First-principles data

At the r2SCAN+U level, CoMnO(AsO4) (C2/c) shows a volume of 11.7 Å³/atom. At the r2SCAN+rVV10 level, SrSe·2H2O (No. 99) shows a volume of 12.1 Å³/atom. According to PBE, Cs2CdBr4 (No. 40) has a volume of 46.8 Å³/atom. Measurements on Cs2CdBr4 (Pnma) find a volume of 40.60 Å³/atom (diffraction). At the r2SCAN+rVV10 level, NaBaPdS7 (C2/m) (no spin) shows a volume of 23.4 Å³/atom. At the PBE level, Lu4Ru7Ge6 (Im-3m) shows a volume of 16.8 Å³/atom. When it is measured, the volume is 16.45 Å³/atom (diffraction). At the r2SCAN+rVV10 level, CsVF3 (No. 166) shows a volume of 16.2 Å³/atom. According to r²SCAN, KNaRe2O8 (No. 82) has a volume of 15.5 Å³/atom. At the r2SCAN+U level, Pr2Mo2O7 (No. 88) shows a volume of 13.4 Å³/atom.